Calculated properties

Within DFT (LDA), a (110)-oriented surface of cubic SnNiCuAg in F-43m (thickness t = 8.9 Å) (remark: doubtful: it includes the strain energy of another functional's geometry) is found to have a specific surface energy of 1.2 J/m^2.

Within HSE06@PBE, monoclinic MoW3S5Se3 in Pm is found to have a calculated largest gap near E_F of 1.435 eV and a calculated energy of the lowest unoccupied state relative to the highest occupied state of 1.435 eV.

A (100)-oriented surface of monoclinic B3Al2As5 in C2 (thickness t = 12.4 Å) was studied in DFT (r2SCAN), where its specific surface energy equals 1.6 J/m^2.

A (100)-oriented surface of monoclinic Sn2HgAu9 in C2 (thickness t = 13.2 Å) was studied in PET-MAD-S 1.6 (machine-learned potential), where its specific surface energy equals 0.5 J/m^2.

Neutral antisite strontium on the magnesium sublattice in tetragonal WMgSr2O6 (40-atom cell, μ_i = μ_i(pure element)) was studied in DFT (LDA) (remark: doubtful), where its defect formation energy equals 2.8 eV.

Within r2SCAN+D3(BJ), a sheet of TiS3 in P21/m (3 layers) is found to have a cleavage energy of 0.4 J/m^2.

rhombohedral BiFeSbTe4 in R3m was studied in optB88-vdW (remark: doubtful: it includes the strain energy of another functional's geometry), where its ΔH_f equals 0.0 eV/atom.

Within DFT-PBE, hexagonal MoW2N3 in P-6m2 is found to have a mean density of states in a window of roughly ±0.4 eV centred on E_F of 0.529 states/eV per atom.

tetragonal InAlGa8As10 in P-4 was studied in PBE+D3(BJ), where its electron effective mass m* equals 0.03 m_e.

A (001) film of CdO (about 12 Å thick) was studied in DFT-PBEsol, where its unit-cell parameter a equals 3.328 Å, its average nearest-neighbor distance equals 2.343 Å and its geometric thickness (center to center of the outermost atoms) equals 9.407 Å.

Within vdW-DF, a 2D form of rhombohedral GaInS2 in R3m (1L nanosheet) is found to have a calculated energy band gap of 1.6 eV.

Neutral hydrogen at an interstitial site in tetragonal ZrTiN2 in P4/mmm (32-atom cell, μ_i = μ_i(pure element)) was studied in DFT-PBE, where its defect formation energy equals 1.7 eV.

The (001) surface of PdSi in P4/nmm (15.1 Å film) was studied in DFT-PBEsol (remark: doubtful: it includes the strain energy of another functional's geometry), where its specific surface energy equals 1.2 J/m^2.

The neutral aluminum vacancy in trigonal AlGa2N3 in P3m1 (calculated in a cell of 24 atoms) was studied in PW91, where its calculated largest gap near E_F equals 0.805 eV and its calculated energy of the lowest unoccupied state relative to the highest occupied state equals 0.347 eV. As measured, AlGa2N3 (alloy, P63mc) has a band gap of 4.09 eV (film, photoluminescence peak).

Within rigid-ion Morse (force field), orthorhombic Sn2GeSiO8 in Pmmm (remark: doubtful: the cell and its end members may not have kept one structure) is found to have a Ge3SiO8–Sn3SiO8 mixing energy (Pmmm endmembers as reference) of -8.304 meV/atom.

Within PBE0@PBE, a 2D form of monoclinic Ga6SeS5 in Cm (2 monolayers) is found to have a calculated energy band gap of 3.4 eV.

Within vdW-DF-cx, monoclinic LuYCl6 in C2 (remark: doubtful: it includes the strain energy of another functional's geometry) is found to have a ΔH_f of -2.5 eV/atom.

A (11-20)-oriented surface of trigonal GaInP2 in P3m1 (thickness t = 4.0 Å) was studied in DFT (r2SCAN), where its specific surface energy equals 0.6 J/m^2.

Within DFT (r2SCAN), gold incorporated on the platinum sublattice (site 2 of 8) in monoclinic Pt2GeSi in Pm (substituted fraction x = 1/16) is found to have a mean density of states in a window of roughly ±0.4 eV centred on E_F of 0.261 states/eV per atom.

Within DFT (r2SCAN), RbBi2 in Fd-3m is found to have a unit-cell parameter a of 9.645 Å. In experiments on it, a = 9.609 Å (C15).

Within DFT (r2SCAN), a (110)-oriented surface of KCl (thickness t = 13.3 Å) is found to have an average nearest-neighbor distance of 3.091 Å, a slab thickness between the outermost nuclei of 11.05 Å and a minimum interatomic distance of 3.060 Å.

Within DFT-PBE, a (11-20)-oriented surface of rhombohedral YbBaPBr in R3m (thickness t = 6.7 Å) is found to have an average nearest-neighbor distance of 2.879 Å, a slab thickness between the outermost nuclei of 4.810 Å and a minimum interatomic distance of 2.730 Å.

A (110)-oriented surface of tetragonal InCr2 in I4/mmm (thickness t = 4.3 Å) was studied in DFT-PBEsol, where its workfunction equals 4.8 eV.

Within DFT-PBE, a (101)-oriented surface of tetragonal NiCoSi4 in P4/mmm (thickness t = 9.3 Å) is found to have a specific surface energy of 1.3 J/m^2.